First-principles data

compound & symmetry & method & V/N [A^3/atom] & lab value \\
\hline
Nb$_6$PtAs & No. 200 & r²SCAN+rVV10 & 17.0 & - \\
BaZn$_3$S$_4$ & No. 121 & r2SCAN & 22.3 & - \\
Mg$_3$TiNi$_8$Ge$_4$ & No. 221 & r2SCAN & 12.4 & - \\
Sr3LaSi8 & P-4m2 & r2SCAN & 22.6 & - \\
K$_3$NaLuTaO$_6$ & No. 5 & r²SCANh & 14.4 & - \\
TiSnF$_6$ & No. 1 & r2SCAN & 14.7 & - \\
FeNi$_6$Zn & No. 123 & r2SCAN & 10.9 & - \\
Ru$_2$VIn & No. 225 & r²SCAN+rVV10 & 14.7 & - \\
Ca$_7$(CN$_2$)$_3$F$_8$ & No. 12 & r²SCANh & 14.1 & - \\
G-Pr$_2$Si$_2$O$_7$ & - & r2SCAN & 14.1 & volume 13.87 Å³/atom (diffraction) \\
Ta$_4$ReSi$_3$ & No. 140 & r2SCAN & 15.3 & - \\
Hg2GaSCl2 & C2/m & HSEsol & 31.7 & - \\
ScCu$_3$Al$_2$ & No. 164 & r2SCAN & 14.4 & - \\
Si$_3$C$_2$S$_2$ & No. 115 & r²SCAN+D4 & 14.5 & - \\
Na6NiSi2 & P-3m1 & r2SCAN & 29.6 & - \\
Cs3MnBr5 & I4/mcm & r²SCAN+U+rVV10 & 38.4 & volume 39.83 Å³/atom (diffraction) \\
K$_4$GeTe$_4$ & No. 218 & r²SCAN+rVV10 & 38.8 & - \\
Sr$_{14}$Ge$_{11}$N$_6$ & No. 31 & r²SCAN+rVV10 & 24.1 & - \\
double perovskite Bi$_2$NiMnO$_6$ & No. 14 & r²SCAN+U & 11.6 & - \\
CaCu$_4$Si$_3$ & No. 123 & r2SCAN & 15.1 & - \\
CuTeCl5 & C2 & r²SCAN+U+rVV10 & 25.1 & - \\
Mn$_4$Co$_8$AlSi$_3$ & No. 221 & r2SCAN & 11.0 & - \\
Ge3Se2I2 & R-3m & r²SCAN+rVV10 & 27.2 & - \\
TmOs$_2$Si$_2$ & No. 139 & r2SCAN & 16.4 & - \\